First-principles data

crystal; symmetry; case; experimental value; theory; remark; result
Sn4SO3; -; two-dimensional structure; -; DFT-PBEsol; -; enthalpy of formation -0.94 eV/atom
Ga2AlN2As; P3m1; point defect Mg_Al, substitution level 1/4; -; DFT-PBE; -; DOS near E_F (about ±0.4 eV) 0.095 states/eV per atom
InSb; -; -; volume = 34.12 Å³/atom (diffraction); PBE+D3(BJ); -; atomic volume 34.8 Å³/atom
Ta2NbGe6; C222; (001) surface, 13.6 Å film; -; DFT-PBE; -; DOS near E_F (about ±0.2 eV) 0.654 states/eV per atom
GeS; -; point defect V_Ge[0] in a sheet, supercell of 32 atoms; -; DFT-PBE; -; "out-of-plane distance between the outermost atoms 2.911 Å; average outward breathing displacement of the defect's nearest neighbours 0.135 Å; max. displacement of host atoms 0.402 Å"
LiI (110); Fm-3m; film thickness 4.3 Å; LiI (Fm-3m): electron affinity = 1.4 eV; PBEsol+D3(BJ); -; CBM depth below vacuum 2.14 eV
ordered CdTe0.75Se0.25; P-43m; -; -; PET-MAD-S 1.6 (machine-learned potential); -; "highest phonon frequency at q = 0 for the cell used in the calculation 156.7 1/cm; formation energy referenced to the F-43m phases of CdSe and CdTe 9.228 meV/atom"
Cu (111); -; film thickness 16.8 Å; -; DFT (LDA); -; DOS near E_F (about ±0.2 eV) 0.323 states/eV per atom
BaPbTi2O6; I4mm; -; -; PBE+U; doubtful; electron effective mass m* 0.74 m_e
Ti2GeSi3; C2; (100) surface, 8.5 Å film; -; SevenNet-0 (machine-learned potential); -; surface energy per unit area 1.13 J/m²
Ag3Sn; -; (100)-oriented slab, approx. thickness 7 Å, Ni instead of the outermost Ag; -; DFT-PBEsol; doubtful; DOS near E_F (about ±0.2 eV) 0.730 states/eV per atom
MgCdO2; P-4m2; -; -; PBE0; -; calculated energy band gap 3.23 eV